{"compound": "ScYLa₂O₆", "space_group": "P3m1", "method": "DFT (PBE)", "average electron effective mass [m₀]": 1.72}
{"compound": "ScAl2B3N6", "space_group": "P-6m2", "system": "on the lattice of GaAl2B3N6", "method": "r2SCAN+D3(BJ)", "density of states within about 0.4 eV of the Fermi energy [states/eV per atom]": 0.126}
{"compound": "ordered Hf₀.₄Ti₀.₆N", "space_group": "R-3m", "system": "+1.6% strain applied along the [0001] axis", "method": "PET-OMat-S (machine-learned potential)", "E_strained − E_unstrained [meV/atom]": 2.734, "uniaxial normal stress (compression negative) [GPa]": 5.222}
{"compound": "Fe₂SrP₄O₁₄", "space_group": "P-1", "system": "+3% (001) biaxial strain", "method": "rSCAN", "remark": "not the ground state; doubtful", "average electron effective mass [m₀]": 6.95}
{"compound": "ordered Mg₀.₅Zn₀.₅O", "space_group": "P-3m1", "system": "-2.4% strain applied along the [11-20] axis", "method": "DFT (LDA)", "harmonic mean of the directional hole effective masses [m₀]": 1.163}
{"compound": "InSbSe₂Te", "space_group": "R3m", "method": "PBE+D3(BJ)", "lattice parameter a [Å]": 4.121, "lattice parameter c [Å]": 28.05, "theoretical density [g/cm³]": 6.305, "avg. NN distance rNN [Å]": 2.853, "shortest center-to-vertex distance in the Se coordination polyhedron [Å]": 2.811, "first-shell Se bond distance (max.) [Å]": 3.005}
{"compound": "HfMo3N4", "space_group": "C2/m", "system": "+3.6% uniaxial strain along [100], other dimensions held", "method": "DFT (PBEsol)", "density of states within about 0.2 eV of the Fermi energy [states/eV per atom]": 0.420, "E_strained − E_unstrained [meV/atom]": 28.90, "uniaxial normal stress (compression negative) [GPa]": 23.71}
{"compound": "WCaO₃", "space_group": "Pm-3m", "method": "PET-OMAD-S (machine-learned potential)", "lowest optical phonon frequency at Γ (imaginary shown as negative) [1/cm]": -89.32}
{"compound": "PtHfS₂Se₂", "space_group": "C2/m", "method": "optB88-vdW", "remark": "doubtful: it includes the strain energy of another functional's geometry", "E_form [eV per atom]": -0.95}
{"compound": "CsCl-type FeCo", "lab value": "ordered moment 2.9 μB (for Fe, ordered alloy, neutron diffraction and magnetometer)", "method": "DFT (r2SCAN)", "density of states within about 0.2 eV of the Fermi energy [states/eV per atom]": 0.346, "⟨vF⟩ [10⁵ m/s]": 6.612, "spin polarisation near the Fermi level [%]": -24.49, "maximum spin magnetic moment on a single atom [μ_B]": 3.027}
{"compound": "ordered Hf₀.₅Zr₀.₅Se₃", "system": "2D slab, both in-plane lattice constants changed by +2%", "method": "DFT (PBEsol)", "remark": "doubtful", "CBM depth below vacuum [eV]": 4.90}
{"compound": "YLuSi2O7", "space_group": "C2", "method": "hybrid DFT (HSE06)", "calculated band gap Eg [eV]": 6.61}
{"compound": "TiO₂", "space_group": "P6₂22", "method": "PET-OMat-S (machine-learned potential)", "lowest optical phonon frequency at Γ (imaginary shown as negative) [1/cm]": -39.34}
{"compound": "Sn₂Ge₂SSe₃", "space_group": "Pm", "method": "DFT (LDA)", "harmonic mean of the directional hole effective masses [m₀]": 0.231}
{"compound": "WZrC", "space_group": "Pm", "method": "PET-MAD-S 1.6 (machine-learned potential)", "E_form [eV per atom]": 0.05}
{"compound": "Nb₂ZrHfO₈", "space_group": "C2/m", "method": "MACE-MPA-0 (machine-learned potential)", "polycrystalline shear modulus in the Voigt-Reuss-Hill approximation [GPa]": 70.58, "VRH-averaged elastic modulus E [GPa]": 189.7}
{"compound": "Sn₂CdMgO₄", "space_group": "Pm", "method": "MACE-MPA-0 (machine-learned potential)", "E_form [eV per atom]": -1.58}
{"compound": "CaCNP", "space_group": "R3m", "method": "DFT (PBEsol)", "cell volume per atom [Å^3/atom]": 19.3}
{"compound": "LiGaSe2", "space_group": "R3m", "system": "+2.4% shear strain between [1-100] and [0001]", "method": "PET-OMAD-S (machine-learned potential)", "remark": "without LO-TO splitting", "ω_max(Γ) [1/cm]": 434}
{"compound": "4H-SiC", "system": "+1% (0001) biaxial strain", "lab value": "unstrained SiC (4H polytype, P63mc): band gap 3.26 eV", "method": "HSE06@PBE", "calculated band gap Eg [eV]": 3.18}
{"compound": "Ni₂Pt", "space_group": "I4/mmm", "system": "at the lattice parameters of FeNi₂", "method": "DFT (PBEsol)", "avg. NN distance rNN [Å]": 2.390, "average Pt-site bond length (12 nearest neighbors) [Å]": 2.509}
{"compound": "CrZr₂HfN₄", "space_group": "P4mm", "method": "BLYP", "remark": "not the ground state", "magnetization M [μ_B/atom]": 0.35}
{"compound": "Cr₂ZrHf₂N₅", "space_group": "R3m", "system": "+1.5% (0001) biaxial strain", "method": "MACE-MPA-0 (machine-learned potential)", "E_strained − E_unstrained [meV/atom]": 6.035, "average of the two in-plane principal stresses (tension taken as positive) [GPa]": 5.989}
{"compound": "hcp Ag", "space_group": "P63/mmc", "lab value": "volume 17.81 Å³/atom (diffraction)", "method": "r2SCAN+rVV10", "cell volume per atom [Å^3/atom]": 17.1}
{"compound": "cubic perovskite NbCsO₃", "method": "SevenNet-0 (machine-learned potential)", "E_form [eV per atom]": -2.22}
{"compound": "pre-perovskite TiPbO₃", "system": "-1.5% (001) biaxial strain", "lab value": "unstrained TiPbO3 (I4/m): volume 14.65 Å³/atom (293 K, diffraction)", "method": "PET-MAD-S 1.6 (machine-learned potential)", "cell volume per atom [Å^3/atom]": 14.3}
{"compound": "CoCaO₂", "space_group": "P4/mmm", "system": "+1% strain applied along the [100] axis", "method": "DFT (PBE)", "density of states within about 0.2 eV of the Fermi energy [states/eV per atom]": 0.766, "⟨vF⟩ [10⁵ m/s]": 2.702, "spin polarisation near the Fermi level [%]": -74.92, "maximum spin magnetic moment on a single atom [μ_B]": 1.745, "E_strained − E_unstrained [meV/atom]": 0.623, "uniaxial normal stress (compression negative) [GPa]": 1.533}
{"compound": "ZrCl₄", "space_group": "P2/c", "system": "at 6 gigapascals", "method": "HSE06@PBE", "calculated band gap Eg [eV]": 4.54}
{"compound": "HgPbSTe", "space_group": "R3m", "method": "PBEsol0", "calculated band gap Eg [eV]": 0.68}
{"compound": "Ni₄AlLiSe₈", "space_group": "F-43m", "method": "SevenNet-l3i5 (machine-learned potential)", "remark": "without LO-TO splitting", "ω_max(Γ) [1/cm]": 337}
{"compound": "NbSSe", "space_group": "R3m", "system": "+1.6% biaxial strain in the (0001) plane, other dimensions held", "method": "DFT (LDA)", "density of states within about 0.2 eV of the Fermi energy [states/eV per atom]": 0.942, "⟨vF⟩ [10⁵ m/s]": 2.205}
{"compound": "CuLiS", "space_group": "F-43m", "method": "DFT (PBEsol)", "lowest optical phonon frequency at Γ (imaginary shown as negative) [1/cm]": 168.2}